First-principles data

NbO₂ (niobium oxide) (space group C2/m), (001) slab, 6.3 Å thick film by DFT-PBEsol => density of states within about 0.2 eV of the Fermi energy 0.413 states/eV per atom
Li2NbBiO6 (space group R-3), (11-20) surface, 10.4 Å film by DFT-PBEsol => CBM depth below vacuum 6.26 eV
Hg₂STe (space group R3m), (112̄0) slab, 4.4 Å thick film by DFT-PBEsol => γ_surf 0.11 J m⁻²
Mg2CdZnTe4 (space group P3m1) by DFT-PBEsol => lattice constant a 4.488 Å, lattice constant c 14.78 Å
InSb, (110) film, about 12 Å thick, with N for the outermost Sb by DFT-PBEsol => calculated band gap 0.00 eV
CsCl-type HfRu, (110) slab, 6.8 Å thick film by DFT-PBE => workfunction 4.41 eV
LuScO₃ (lutetium scandium oxide) (space group P3m1), Sc-site Pb, 1/6 substitution by TPSS (remark: doubtful) => total magnetic moment per cell 0.125 Bohr magnetons, largest local spin magnetic moment μ_spin 0.035 Bohr magnetons
rutile GeO2 (space group P42/mnm) by DFT-PBEsol => volume 9.4 Å3/atom [expt.: volume = 9.26 Å³/atom (diffraction)]
alumotantite (AlO₄Ta), (010) slab, 16.9 Å thick film by PBE0@PBE => IP 8.71 eV
Al2InGa3P6 (space group Cm) by DFT-PBEsol => volume 21.3 Å3/atom
Au (space group I4/mmm), Zn substitutional, doped at 1 in 27, biaxially strained by +1.6% in the (001) plane by DFT-PBEsol => substitutional energy -0.49 eV
ScGaN2 (space group Imma), neutral N vacancy (next to 3 Ga and 3 Sc), 32-atom cell by DFT (LDA) => calculated energy gap between occupied and unoccupied states 0.000 eV
YNbO₄ (yttrium niobium oxide) (space group P2/c), (001) slab, 10.6 Å thick film by vdW-DF-cx (remark: doubtful: it includes the strain energy of another functional's geometry) => γ_surf 1.24 J m⁻²
Mo₃Al₅ intermetallic (space group Pmmm), Mo-site Nb (next to 8 Al and 4 Mo), Nb doping level: 8.33% by DFT-PBEsol => density of states within about 0.4 eV of the Fermi energy 0.634 states/eV per atom
Ta, (001) film, about 10 Å thick, with Fe for the outermost Ta by DFT-PBE (remark: doubtful) => net spin moment 0.54 Bohr magnetons per atom
PtPb₄ intermetallic (space group Ccce), (001) slab, 13.4 Å thick film by DFT-PBEsol => mean nearest-neighbour distance 2.793 Å, slab thickness d between the centres of the outermost atoms 12.15 Å, minimum distance between any two atoms 2.697 Å
InGa3P2As2 (space group Cm) by HSE06@PBE => calculated lowest direct band-gap energy E_dir 1.513 eV
TiNbRu2 (space group Fm-3m) by DFT-PBE => lattice constant a 6.256 Å
AsIn₃PSb (space group Imm2), (010) slab, 4.4 Å thick film by PBEsol+D3(BJ) (remark: doubtful: it includes the strain energy of another functional's geometry) => γ_surf 0.69 J m⁻²
rock-salt YN (space group Fm-3m), (001) surface, 7.3 Å film by LAK => IP 3.40 eV
TiNbB₂ (titanium niobium boride) (space group Amm2), Nb-site Zr, 1/7 substitution by DFT-r2SCAN => lattice constant a 3.102 Å, lattice parameter b 3.309 Å, lattice constant c 8.688 Å, mean dopant–neighbour distance over the 7 closest atoms 2.468 Å, ΔV/V (per-atom volumes) 1.379 %
CdAs (cadmium arsenide) (space group Pbca), (010) slab, 3.9 Å thick film by PBE+D3 => calculated band gap 0.92 eV
PtPdCo2 (space group Pmmm) by MACE-MPA-0 (machine-learned potential) => volume 13.5 Å3/atom
V2AlC MAX phase (space group P63/mmc), (10-10) surface, 5.0 Å film by DFT-r2SCAN => workfunction 4.32 eV